First-principles data

formula	space group	case	theory	result	lab value
TaV2Rh3Ni6	#12	-	DFT (r2SCAN)	shortest distance from Ta to its first shell of neighbours 2.557 Å; longest distance from Ta to its first shell of neighbours 2.617 Å	-
Hf2OCl5	#139	-	DFT (PBEsol)	volume 26.9 Å³/atom	-
Ca3Mn2N4	#12	spins ferromagnetic	DFT (PBEsol)	density of states within about 0.4 eV of the Fermi level 0.517 states/eV per atom; spin polarisation near the Fermi level 0.86 %; largest spin moment on one atom 0.390 μB	-
Cu2ZnPbTe4	#39	on the lattice of Cu2ZnGeTe4	vdW-DF2	density of states within about 0.4 eV of the Fermi level 0.412 states/eV per atom	-
Pb7Bi3O2	#139	-	DFT (PBEsol)	lowest optical phonon at the zone centre (negative if imaginary) -35.12 cm⁻¹	-
Ta6GaSi	P-6m2	-	MS2	reflectance at 589 nm 57.17 %; refractive index at 589 nm 3.661; extinction coefficient at 589 nm 3.531; refractive index at 193 nm 1.852; extinction coefficient at 193 nm 2.584	-
CuAu-ordered copper aluminum disulfide	-	-	DD-RSH-CAM	calculated band gap 3.35 eV	CuAlS2 (I-42d): band gap = 3.49 eV (300 K, optical)
FeBi2F8	#12	-	DFT (r2SCAN)	mean electron mass 1.33 m_e	-
ScMn6Al2Ge4	#187	spins alternating (10-11) planes	TASK	net moment 0.00 μB/atom	-
AlZr5C6	#12	-	PET-MAD-S 1.6 (machine-learned potential)	lowest optical phonon at the zone centre (negative if imaginary) 145.3 cm⁻¹	-
Li4MnVP3O12	P1	-	SOGGA	energy of formation -2.25 eV/atom	-
Hg3AsCl3	#6	-	optB88-vdW	volume 29.9 Å³/atom	-